DFT results

When NaCl (space group Fm-3m) (on the lattice of NaBr) is calculated with SevenNet-0 (machine-learned potential) (remark: without LO-TO splitting), the ω_max(Γ) is 80 1/cm. When NaCl (Fm-3m) is measured, the highest zone-centre phonon is 164 cm⁻¹ (film, far-infrared transmission).